First-principles data

| compound | symmetry | theory | remark | volume per atom [Å³/atom] | observed |
|---|---|---|---|---|---|
| Fe2Pd8Ag | C2/m | EAM (force field) | - | 14.4 | - |
| chromium tungsten osmium sulfide Cr5WOs2S8 | P1, #1 | PBEsol | - | 13.7 | - |
| intermetallic Ta3Nb3Co4Cu2 | I4/mmm, #139 | PBEsol | - | 13.9 | - |
| LaYS2 | R-3m | PBEsol | - | 22.3 | - |
| intermetallic Mn3Co | Fm-3m, #225 | PBEsol | doubtful | 11.0 | - |
| intermetallic LaRuSn3 | I4mm, #107 | PBEsol | - | 24.5 | LaRuSn3 (Pm-3n): volume 23.34 Å³/atom (diffraction) |
| Cs4Au4I7Br5 | Cmm2, #35 | PET-MAD-S 1.6 (machine-learned potential) | - | 38.8 | - |
| Sr4Pb4S4Te3Se | R3m, #160 | MACE-MPA-0 (machine-learned potential) | - | 31.5 | - |
| Sr2AuAsO6 | C2/m | MACE-MPA-0 (machine-learned potential) | - | 13.8 | - |
| Li4GeO4 | Cmcm | rigid-ion Morse (force field) | - | 9.8 | volume 9.60 Å³/atom (diffraction) |
| magnesium zinc tungsten nitride MgZn2WN4 | I-42m, #121 | HSE06 | - | 12.4 | - |
| intermetallic VRuGa | I4mm, #107 | PET-OMat-S (machine-learned potential) | - | 13.8 | - |
| Pd4NiIn5 | P4/mmm | PBEsol | - | 16.7 | - |
| Nb4Si4BiSb3 | I4mm, #107 | PBEsol | - | 18.2 | - |
| intermetallic La2Cu5PdNi4 | Cmmm, #65 | r²SCAN | - | 15.0 | - |
| magnesium cadmium titanium nitride MgCdTi2N4 | Pc, #7 | PET-OMat-S+D3(BJ) (machine-learned potential) | - | 13.1 | - |
| niobium vanadium carbide Nb2VC2 | P4/mbm, #127 | HSE06 | - | 10.9 | - |
| intermetallic V8Ni7Rh | Imm2, #44 | PET-OMat-S (machine-learned potential) | - | 12.2 | - |
| intermetallic InAl5 | P2/m, #10 | PBEsol | - | 17.7 | - |
| tetragonal calcium titanate | I4/mcm, #140 | MACE-MPA-0 (machine-learned potential) | - | 11.5 | volume 11.76 Å³/atom (298 K, diffraction) |
| SrMg4Ge3 | P4/mmm | TM | doubtful: the cell isn't fully relaxed | 22.1 | - |
| intermetallic ZrPt8 | I4/mmm, #139 | r²SCAN | - | 15.8 | - |
| Li4YLu3Pt4Ge4 | P-43m | PET-OMAD-S (machine-learned potential) | - | 16.5 | - |
| InBN2 | I-42d | r²SCAN | - | 9.6 | - |